Simulation summary

- O3-CoO2, isolated sheet, thickness 1 layer: DFT (LDA) vacuum work function 7.96 eV
- Co1 Hf1 Si2 Zr1 (space group C2/m), (010) slab, t_film = 3.8 Å: DFT (r2SCAN) D(E) averaged from about 0.2 eV below to about 0.2 eV above EF 0.957 states/eV per atom
- Ga2AlBAs4 (space group R3m), (11-20) surface, 5.8 Å film: DFT (r2SCAN) conduction band minimum below the vacuum level 4.48 eV
- Co1 Cu1 Ga1 O4 (space group Imma), Pb substituting for Co, 1/4 substitution: r2SCAN+rVV10 (remark: not the ground state) D(E) averaged from about 0.4 eV below to about 0.4 eV above EF 0.276 states/eV per atom, spin polarization near the Fermi level -84.41 %, net spin magnetization integrated over the cell 15.07 μ_B, largest local spin magnetic moment μ_spin 2.756 μ_B
- Cu6 Ti1 Y1 (space group Pmm2): hybrid DFT (HSE06) average volume per atom 14.7 Å^3/atom
- FePd2Au (space group P4/mmm): BLYP magnetic moment 0.90 μB per atom
- ScPt2In (space group P4/mmm), (110) surface, 12.1 Å film: hybrid DFT (HSE06) calculated VBM–CBM gap 0.00 eV
- O2 Pb1 (space group I4/m), (100) slab, t_film = 11.2 Å: vdW-DF conduction band minimum below the vacuum level 7.10 eV
- C5 Nb1 Ta4 (space group I4/m), (001) slab, t_film = 6.7 Å: hybrid DFT (HSE06) calculated VBM–CBM gap 0.00 eV
- S2 Sn1 Sr1 (space group P21/m), (001) slab, t_film = 11.8 Å: HISS calculated VBM–CBM gap 0.99 eV
- LaYNiCu (space group Amm2), (110) surface, 8.5 Å film: r2SCAN-L vacuum work function 2.51 eV
- MgTe (space group R-3m), sheet, 4 layers: HSE12 calculated VBM–CBM gap 3.27 eV; vs experiment: bulk MgTe (F-43m): band gap 3.6 eV
- In1 Pd1 Pt1 Zr1 (space group F-43m), (110) slab, t_film = 4.6 Å: mBEEF D(E) averaged from about 0.2 eV below to about 0.2 eV above EF 0.776 states/eV per atom
- Zn3SSeTe (space group Imm2), (100) surface, 6.0 Å film: HSEsol (remark: doubtful: it includes the strain energy of another functional's geometry) surface energy γ 0.42 J/m2
- Ru3Ni (space group P-6m2), (11-20) surface, 4.0 Å film: HISS (remark: doubtful: it includes the strain energy of another functional's geometry) surface energy γ 3.15 J/m2
- Al2 Ga3 In1 N6 (space group C2): r2SCAN+D3(BJ) calculated largest spacing between adjacent energy levels near the Fermi level 2.288 eV, calculated E_gap (HOMO-LUMO) 2.288 eV
- Hf4CoAg (space group P4/mmm): mBEEF magnetic moment 0.18 μB per atom
- As5 La8 P1 (space group I-4), Sb substituting for As (site 2 of 2), 20% Sb doping: r2SCAN+SOC D(E) averaged from about 0.4 eV below to about 0.4 eV above EF 0.773 states/eV per atom
- ScPdAg (space group I4mm), Co substituting for Pd, 1 in 9: DFT-PBEsol D(E) averaged from about 0.4 eV below to about 0.4 eV above EF 0.611 states/eV per atom, spin polarization near the Fermi level -9.99 %, net spin magnetization integrated over the cell 1.159 μ_B, largest local spin magnetic moment μ_spin 1.157 μ_B
- As1 Te2 (space group C2/m), Br substituting for Te (3-fold site), 1/24 substitution: DFT (r2SCAN) avg. dopant–NN distance (3 neighbors) 3.035 Å, ΔV_atom/V_atom 1.191 %
- Al2 Au1 Ti3 (space group P4/mmm), neutral Al on the Au site, 24-atom cell, μi = μi(pure element): DFT-PBEsol formation energy E_f 0.01 eV
- Ni6 Ti1 Zn1 (space group P4/mmm): DFT-PBEsol D(E) averaged from about 0.4 eV below to about 0.4 eV above EF 0.964 states/eV per atom, spin polarization near the Fermi level -18.16 %, largest local spin magnetic moment μ_spin 0.176 μ_B
- K3 Nb1 O2 S2 (space group Fmm2), (110) slab, t_film = 10.3 Å: DFT-PBEsol surface energy γ 0.29 J/m2
- corundum-type In2O3 (space group R-3c), Li substituting for In, 3.57% Li doping: DFT-PBEsol calculated largest spacing between adjacent energy levels near the Fermi level 1.183 eV, calculated E_gap (HOMO-LUMO) 0.000 eV; vs experiment: undoped In2O3 (corundum (α), R-3c): optical gap 3.7 eV